{"formula": "WPd3Pt4", "sg": "I4/mmm", "xc": "r2SCAN", "nearest neighbours (Pd–Pt) [Å]": 2.71, "nearest neighbours (W–Pt) [Å]": 2.71, "nearest neighbours (Pd–Pd) [Å]": 2.79}
{"formula": "YSb5O12", "sg": "R-3m", "xc": "r2SCAN shifted to the HSE06 gap", "onset of direct absorption at 1 per μm [eV]": 4.93, "computed onset above band gap [eV]": 0.26, "onset of direct absorption at 10 per μm [eV]": 4.93, "direct absorption at 589 nm [per μm]": 0.00, "efficiency of an ideal solar cell 0.5 μm thick by direct absorption [%]": 0.0}
{"formula": "Na4CaGe2Se6", "sg": "C2", "xc": "r2SCAN+rVV10", "electron density of states mass [m_e]": 1.3, "effective density of conduction states at 300 K [per cm³]": 3.7e+19, "distance to the next conduction band [eV]": 1.20, "hole mass [m_e]": 1.8, "hole density of states mass [m_e]": 3.5, "effective density of valence states at 300 K [per cm³]": 1.6e+20}
{"formula": "Sc11Mg13", "sg": "Cmmm", "xc": "r2SCAN", "plasma frequency [eV]": 2.84, "rms Fermi velocity [×10⁵ m/s]": 3.02, "resistivity times mean free path [×10⁻¹⁶ Ω m²]": 20.4, "lowest plasma frequency [eV]": 2.56, "highest plasma frequency [eV]": 3.16, "resistivity times mean free path along best axis [×10⁻¹⁶ Ω m²]": 17.0}
{"formula": "CuCr3(PO4)4", "sg": "Pm", "xc": "r2SCAN+U", "shear modulus [GPa]": 66.2, "Young's modulus [GPa]": 157, "Poisson ratio": 0.19, "density [g/cm³]": 3.89, "hydrostatic bulk modulus [GPa]": 83.8, "universal anisotropy index": 0.09}
{"formula": "BiCuW2O8", "sg": "P-1", "xc": "HSE06", "computed least direct gap [eV]": 2.44, "computed band gap with spin-orbit coupling [eV]": 1.80, "computed least direct gap with spin-orbit coupling [eV]": 1.80, "measured": "smallest direct gap = 1.97 eV (triclinic, powder, steady-state photoluminescence), smallest direct gap = 1.95 eV (triclinic, powder, UV-vis absorption)"}
{"formula": "Ba2AgAu4In3", "sg": "P-4m2", "xc": "r2SCAN", "states at Fermi level with spin-orbit coupling [per eV per atom]": 0.50}
{"formula": "P2O3", "sg": "P21", "xc": "HSE06", "computed band gap [eV]": 4.16}
{"formula": "Cs2BeTiTe4", "sg": "Fddd", "xc": "r2SCAN+rVV10", "mean Bader basin volume (Cs) [Å³]": 40.9, "mean Bader basin volume (Be) [Å³]": 3.3, "mean Bader basin volume (Ti) [Å³]": 12.3, "mean Bader basin volume (Te) [Å³]": 52.6}
{"formula": "Sr3AgGa", "sg": "Cmcm", "xc": "r2SCAN+rVV10", "formation energy [eV/atom]": -0.26}
{"formula": "LaPdAl", "sg": "P-62m", "xc": "r2SCAN", "unscreened plasma energy of free electrons [eV]": 3.04, "least unscreened plasma energy over polarisations [eV]": 2.57, "lowest plasmon [eV]": 12.81, "plasmonic quality −ε1/ε2 at 633 nm": 0.03, "sunlight absorbed by an opaque piece [%]": 42, "daylight through a 10 nm film [%]": 24}
{"formula": "LiFe(PO4)(OH)", "sg": "P-1", "xc": "r2SCAN+U shifted to the HSE06 gap", "refractive index at 589 nm (at 45° from a)": 1.79, "refractive index at 589 nm (at 28° from c)": 1.81, "refractive index at 589 nm (another way at 45° from a)": 1.86}
{"formula": "Zr2RhAu", "sg": "Amm2", "xc": "r2SCAN", "plasma frequency [eV]": 3.33, "rms Fermi velocity [×10⁵ m/s]": 3.48, "resistivity times mean free path [×10⁻¹⁶ Ω m²]": 16.9, "lowest plasma frequency [eV]": 3.28, "highest plasma frequency [eV]": 3.36, "resistivity times mean free path along best axis [×10⁻¹⁶ Ω m²]": 15.7}
{"formula": "Tl2CdSiS4", "sg": "I-42m", "xc": "r2SCAN+rVV10", "computed band gap [eV]": 1.33}
{"formula": "V3SI3Br4", "sg": "Cm", "xc": "r2SCAN+U+rVV10", "electrons per atom (filled shells, V 3d)": 3.5, "band centre from the valence band top (filled shells, V 3d) [eV]": -1.94, "electrons per atom (filled shells, S 3p)": 4.7, "band centre from the valence band top (filled shells, S 3p) [eV]": -2.40, "electrons per atom (filled shells, I 5p)": 5.2, "band centre from the valence band top (filled shells, I 5p) [eV]": -2.17}
{"formula": "TlVBr4", "sg": "C2/m", "xc": "r2SCAN+U+rVV10", "magnetisation [T]": 0.13}